DFT results

GGA-PBEsol predicts that Ge3Si3N8 in No. 146 (biaxial ε_∥ = -2.4%, (10-10) plane) has an average volume per atom of 10.1 Å³/atom.
revPBE+U predicts that ErRh3C in No. 221 has an average volume per atom of 14.6 Å³/atom.
PET-OMat-S+D3(BJ) (machine-learned potential) predicts that P-gold monobromide (-2% [100] uniaxial strain) has an average volume per atom of 27.0 Å³/atom. When unstrained AuBr (P42/ncm) is measured, the volume is 28.02 Å³/atom (diffraction).
GGA-PBEsol gives Ag3In3Bi2 in No. 6 (biaxial ε_∥ = -2%, (001) plane) an average volume per atom of 23.7 Å³/atom.
SevenNet-0 (machine-learned potential) gives TaNbC2 in No. 123 an average volume per atom of 11.3 Å³/atom.
GGA-PBEsol predicts that Ga5P4As in I-4 has an average volume per atom of 20.6 Å³/atom.
revPBE predicts that rocksalt lead(II) telluride (+2% [001] uniaxial strain) has an average volume per atom of 36.8 Å³/atom. In experiments on unstrained PbTe (Fm-3m), the volume is 33.36 Å³/atom (120 K, diffraction).
rev-vdW-DF2 predicts that α-germanium(II) sulfide (biaxial ε_∥ = +2.4%, (100) plane) has an average volume per atom of 21.6 Å³/atom. Experiment gives unstrained GeS (Pnma) a volume of 20.48 Å³/atom (diffraction).